First-principles data

Within GGA-PBEsol, half-Heusler TiNiGe (space group F-43m) is found to have a C44 of 99.94 GPa, an isotropic Poisson ratio (VRH) of 0.262, a polycrystalline longitudinal sound velocity of 6.421 km s⁻¹, a polycrystalline transverse sound velocity of 3.644 km s⁻¹ and a Debye temperature from elastic constants of 493.9 K.
Ga3NP2 (space group P3m1) was studied in PET-OMAD-S (machine-learned potential), where its C44 equals 44.22 GPa, its isotropic Poisson ratio (VRH) equals 0.283, its hardness (Vickers, empirical estimate) equals 7.364 GPa, its polycrystalline longitudinal sound velocity equals 5.897 km s⁻¹, its polycrystalline transverse sound velocity equals 3.244 km s⁻¹ and its Debye temperature from elastic constants equals 418.4 K.
When HgS (cinnabar, P3121) is measured, the longitudinal speed of sound is 2.4 km/s and the transverse speed of sound is 1.27 km/s. When HgS (phase not stated) is measured, the Debye temperature is 152 K (calorimetric, extrapolated to 0 K). wurtzite HgS was studied in PET-OMAD-S (machine-learned potential), where its C44 equals 11.19 GPa, its isotropic Poisson ratio (VRH) equals 0.394, its polycrystalline longitudinal sound velocity equals 3.156 km s⁻¹, its polycrystalline transverse sound velocity equals 1.320 km s⁻¹ and its Debye temperature from elastic constants equals 151.4 K.
Experimentally, SnO2 (P42/mnm) has a C44 of 103.1 GPa (cassiterite (rutile structure), 298 K) and a Poisson's ratio of 0.294 (rutile, 298 K, Hill average from single-crystal constants, ultrasonic pulse). rutile SnO2 (space group P4_2/mnm) was studied in GGA-PBEsol, where its C44 equals 88.87 GPa and its isotropic Poisson ratio (VRH) equals 0.301.
When MgAg (Pm-3m) is measured, the C44 is 47.5 GPa (at 300 K, by ultrasonic pulse-echo, on a single crystal). Within optB88-vdW, B2 MgAg is found to have a C44 of 48.56 GPa, a free-carrier plasma energy averaged over all directions of 8.481 eV, a (ρλ)_avg over directions of 9.204 10⁻¹⁶ Ω m², an isotropic Poisson ratio (VRH) of 0.317, a polycrystalline longitudinal sound velocity of 4.180 km s⁻¹ and a polycrystalline transverse sound velocity of 2.164 km s⁻¹.
Within DFT-LDA, trigonal HgZnSe2 (space group P3m1) is found to have a C44 of 17.87 GPa, an isotropic Poisson ratio (VRH) of 0.353, a polycrystalline longitudinal sound velocity of 3.516 km s⁻¹, a polycrystalline transverse sound velocity of 1.674 km s⁻¹ and a Debye temperature from elastic constants of 192.8 K.
Within PET-OMAD-S (machine-learned potential), AgBiTe2 (space group R-3m) is found to have a C44 of 26.49 GPa, an isotropic Poisson ratio (VRH) of 0.339, a polycrystalline longitudinal sound velocity of 2.973 km s⁻¹, a polycrystalline transverse sound velocity of 1.467 km s⁻¹ and a Debye temperature from elastic constants of 161.2 K.
cubic TiWRuAl (space group F-43m) was studied in GGA-PBEsol, where its C44 equals 92.87 GPa, its free-carrier plasma energy averaged over all directions equals 5.342 eV, its (ρλ)_avg over directions equals 7.012 10⁻¹⁶ Ω m², its isotropic Poisson ratio (VRH) equals 0.362, its polycrystalline longitudinal sound velocity equals 5.362 km s⁻¹ and its polycrystalline transverse sound velocity equals 2.495 km s⁻¹.
Measurements on AuAl2 (Fm-3m) find a Debye temperature of 192 K (from 197Au recoil-free fraction, Mössbauer recoil-free fraction). purple plague (AuAl2) (space group Fm-3m) was studied in GGA-PBEsol, where its C44 equals 53.01 GPa, its isotropic Poisson ratio (VRH) equals 0.339, its polycrystalline longitudinal sound velocity equals 4.713 km s⁻¹, its polycrystalline transverse sound velocity equals 2.329 km s⁻¹ and its Debye temperature from elastic constants equals 297.0 K.
InBP2 (space group P3m1) was studied in PET-OMAD-S (machine-learned potential), where its C44 equals 44.43 GPa, its isotropic Poisson ratio (VRH) equals 0.284, its hardness (Vickers, empirical estimate) equals 6.790 GPa, its polycrystalline longitudinal sound velocity equals 5.806 km s⁻¹, its polycrystalline transverse sound velocity equals 3.188 km s⁻¹ and its Debye temperature from elastic constants equals 406.8 K.
Within PET-OMat-S (machine-learned potential), trigonal Ti2VCN2 (space group P3m1) is found to have a C44 of 166.6 GPa, an isotropic Poisson ratio (VRH) of 0.254, a polycrystalline longitudinal sound velocity of 9.326 km s⁻¹, a polycrystalline transverse sound velocity of 5.353 km s⁻¹ and a Debye temperature from elastic constants of 836.2 K.
rosiaite-type SrSb2O6 was studied in PET-OMAD-S (machine-learned potential), where its C44 equals 37.76 GPa, its isotropic Poisson ratio (VRH) equals 0.292, its polycrystalline longitudinal sound velocity equals 5.307 km s⁻¹, its polycrystalline transverse sound velocity equals 2.877 km s⁻¹ and its Debye temperature from elastic constants equals 391.4 K.
HfAg2In (space group Fm-3m) was studied in GGA-PBEsol, where its C44 equals 69.71 GPa and its isotropic Poisson ratio (VRH) equals 0.390.
cubic AlWMoNi (space group F-43m) was studied in GGA-PBEsol, where its C44 equals 99.56 GPa, its free-carrier plasma energy averaged over all directions equals 4.271 eV, its (ρλ)_avg over directions equals 9.635 10⁻¹⁶ Ω m², its isotropic Poisson ratio (VRH) equals 0.363, its polycrystalline longitudinal sound velocity equals 5.406 km s⁻¹ and its polycrystalline transverse sound velocity equals 2.504 km s⁻¹.
tetragonal SrZnSbF (space group P4/nmm) was studied in PET-OMAD-S (machine-learned potential), where its C44 equals 18.94 GPa and its isotropic Poisson ratio (VRH) equals 0.327.
trigonal TiNbB (space group P3m1) was studied in PET-MAD-S 1.6 (machine-learned potential), where its C44 equals 41.36 GPa, its isotropic Poisson ratio (VRH) equals 0.313, its polycrystalline longitudinal sound velocity equals 6.168 km s⁻¹, its polycrystalline transverse sound velocity equals 3.217 km s⁻¹ and its Debye temperature from elastic constants equals 440.9 K.
Experiment gives NaBr (Fm-3m) a C44 of 9.7 GPa (rock-salt, single crystal, 293 K), a Poisson's ratio of 0.27 (single crystal, 300 K, isotropic average of handbook single-crystal elastic constants), a longitudinal speed of sound of 3.284 km/s (298 K), a transverse speed of sound of 1.928 km/s (rock salt, 298 K, Hill average of single-crystal elastic constants, ultrasonic pulse) and a Debye temperature of 225 K (rocksalt, calorimetric, low-temperature limit). rock-salt NaBr (space group Fm-3m) was studied in GGA-PBEsol, where its C44 equals 9.17 GPa, its isotropic Poisson ratio (VRH) equals 0.265, its polycrystalline longitudinal sound velocity equals 3.414 km s⁻¹, its polycrystalline transverse sound velocity equals 1.932 km s⁻¹ and its Debye temperature from elastic constants equals 216.3 K.
TiSiC2 (space group R3m) was studied in PET-MAD-S 1.6+D3(BJ) (machine-learned potential), where its C44 equals 66.10 GPa and its isotropic Poisson ratio (VRH) equals 0.272.
Li2AuGe (space group F-43m) was studied in GGA-PBEsol, where its C44 equals 66.58 GPa and its isotropic Poisson ratio (VRH) equals 0.287.
defect chalcopyrite CdIn2Se4 (space group I-4) was studied in PET-OMAD-S (machine-learned potential), where its C44 equals 23.17 GPa, its isotropic Poisson ratio (VRH) equals 0.262, its polycrystalline longitudinal sound velocity equals 3.001 km s⁻¹, its polycrystalline transverse sound velocity equals 1.704 km s⁻¹ and its Debye temperature from elastic constants equals 185.3 K.
chalcopyrite CuAlS2 was studied in PET-OMAD-S (machine-learned potential), where its C44 equals 46.32 GPa, its isotropic Poisson ratio (VRH) equals 0.333, its polycrystalline longitudinal sound velocity equals 6.076 km s⁻¹, its polycrystalline transverse sound velocity equals 3.043 km s⁻¹ and its Debye temperature from elastic constants equals 387.4 K.
Within GGA-PBEsol, AgMgPdSn (space group F-43m) is found to have a C44 of 56.30 GPa and an isotropic Poisson ratio (VRH) of 0.381.
Measurements on CdO (Fm-3m) find a Debye temperature of 450 K. Within PET-OMAD-S (machine-learned potential), wurtzite CdO (space group P63mc) is found to have a C44 of 14.09 GPa, an isotropic Poisson ratio (VRH) of 0.439, a polycrystalline longitudinal sound velocity of 4.253 km s⁻¹, a polycrystalline transverse sound velocity of 1.406 km s⁻¹ and a Debye temperature from elastic constants of 188.3 K.
Within GGA-PBEsol, chalcopyrite AgAlS2 is found to have a C44 of 25.67 GPa, a largest normal-mode wavenumber at the simulation cell's Brillouin-zone center of 435.2 cm⁻¹, an isotropic Poisson ratio (VRH) of 0.370, a polycrystalline longitudinal sound velocity of 5.073 km s⁻¹, a polycrystalline transverse sound velocity of 2.302 km s⁻¹ and a Debye temperature from elastic constants of 281.5 K.